Calculated properties

1. Hf3S4Se2 [P-3m1], P-3m1 order with 17% unlike pairs: HSE06@PBE computed lowest direct band-gap energy E_dir 1.894 eV
2. NiClI, nanosheet, isotropic in-plane strain of +0.5%: LDA+U (remark: doubtful) electron affinity χ 5.5 eV
3. 2H delafossite silver cobalt oxide, (0001) in-plane biaxial strain of +0.75%: GGA-PBEsol (remark: without LO-TO splitting) ω_max(Γ) 644 cm^-1
4. FePtNi6 [Pmm2], under biaxial strain of -1.5% in the (001) plane, other dimensions fixed: TPSS total magnetic moment per atom 0.9 μ_B/atom
5. MnVC2 [P-6m2], -1% uniaxial strain parallel to [0001]: GGA-PBEsol computed band gap 0.0 eV
6. GaAlB2N4 [Cm], (100) in-plane biaxial strain of -2%: r²SCAN+D3(BJ) me* 0.67 m_e
7. Pd2Pt3Ni3 [Pmmm], on the lattice of Fe2Pt3Ni3: GGA-PBEsol total magnetic moment per atom 0.4 μ_B/atom
8. D0a TaNi3, +1.5% uniaxial strain parallel to [001]: GGA-PBE lattice parameter along the a axis 4.229 Å, b 5.093 Å, lattice constant c 4.621 Å, theoretical density 11.91 g/cm³, avg. NN distance rNN 2.543 Å, d_min(Ta–first shell) 2.551 Å; vs lab value: TaNi3 (Pmmn): a = 4.24, b = 5.1, c = 4.52 Å (diffraction, on the paper's own axes)